DFT results

Ba₂O₆PbZr in P4/mmm, +3% biaxial strain parallel to (001) by PBE => volume 16.5 Å³/atom
ZnTe (zinc telluride) in F4̄3m by PBE0@PBE => calculated energy band gap 2.60 eV [observed: band gap = 2.25 eV (zinc blende)]
WC-type vanadium mononitride by PBEsol => volume 8.4 Å³/atom [observed: VN (Fm-3m): volume = 8.79 Å³/atom (diffraction)]
HfTiO₄ (hafnium titanate) in Pmc2₁ by PBE+U => m_e* 1.66 m_e